SrZnP (space group C2/m, #12) by PBEsol+D3(BJ) → volume per atom 22.0 Å^3/atom
Y2Al (space group I4/mcm) by DFT (PBEsol) → volume per atom 27.2 Å^3/atom
InCu2Bi (space group Pmmn) by PET-OMat-S (machine-learned potential) → volume per atom 20.5 Å^3/atom
γ-TaNO, uniaxially strained by -3% along [001] by DFT (PBEsol) → volume per atom 13.2 Å^3/atom; vs measured: unstrained TaNO (C2/m): volume 13.51 Å³/atom (diffraction)
Sb4Se4BrCl3 (space group P3m1, #156) by rVV10 → volume per atom 29.2 Å^3/atom
Nb5Pb (space group Cmmm, #65) by BEEF-vdW → volume per atom 19.1 Å^3/atom
YTaC2 (space group R-3m, #166) by DFT (PBEsol) → volume per atom 12.8 Å^3/atom
MgLaIrGe2 (space group I-4m2, #119) by DFT (r2SCAN) → volume per atom 19.7 Å^3/atom
Zr2InN (space group R-3m, #166) by r2SCAN-L → volume per atom 17.6 Å^3/atom
SrFeGe (space group P4/nmm) by SevenNet-0 (machine-learned potential) (remark: not the ground state) → volume per atom 26.7 Å^3/atom
Cd2SiO4 (space group I-42d) by PET-OMat-S (machine-learned potential) → volume per atom 14.4 Å^3/atom
ScZnRhO4 (space group Imma, #74), (100)-plane biaxial strain: +1.5% by DFT (PBEsol) → volume per atom 11.3 Å^3/atom
Ac4N2SeO2 (space group C2/m) by DFT (PBEsol) → volume per atom 24.1 Å^3/atom
Ba2ZrPbO6 (space group Fm-3m, #225) by DFT (LDA) → volume per atom 14.7 Å^3/atom
SeO2 (space group Fdd2, #43) by SOGGA → volume per atom 13.7 Å^3/atom; vs measured: SeO2 (P42/mbc): volume 14.75 Å³/atom (286 K, diffraction)
ScAgCuIn (space group F-43m, #216), (001)-plane biaxial strain: +2% by PET-OMat-S (machine-learned potential) → volume per atom 18.3 Å^3/atom
Si2CGe (space group Fmm2, #42), uniaxially strained by -2.4% along [001] by DFT (LDA) → volume per atom 16.0 Å^3/atom
Sr2PtCu3 (space group R-3m, #166) by DFT (PBEsol) → volume per atom 18.5 Å^3/atom
Li3PSe4 (space group I-42m, #121) by DFT (PBEsol) → volume per atom 22.7 Å^3/atom
NaBC (space group P63/mmc), -1.5% biaxial strain in the (0001) plane by DFT (LDA) → volume per atom 8.8 Å^3/atom
LiCdSeI (space group R3m, #160) by DFT (PBEsol) → volume per atom 29.6 Å^3/atom
SiGe3 (space group I-42d, #122) by SevenNet-l3i5 (machine-learned potential) → volume per atom 22.8 Å^3/atom
GaPSSe3 (space group P1, #1), (001)-plane biaxial strain: +1.5% by DFT (r2SCAN) → volume per atom 26.2 Å^3/atom
Cu3Au-type TiIr3 by DFT (PBEsol) → volume per atom 14.1 Å^3/atom; vs measured: volume 14.21 Å³/atom (diffraction)